In the lab, unstrained BiO2 (C2/c) shows a volume of 13.98 Å³/atom (diffraction). At the r2SCAN level, BiO2 in C2/c (+2% biaxial strain in the (001) plane) shows an atomic volume of 14.6 A^3/atom.
At the PET-OMat-S (machine-learned potential) level, BaSrCo2Rh4In8 in P2/m (remark: without LO-TO splitting) shows an ω_max(Γ) of 194 1/cm.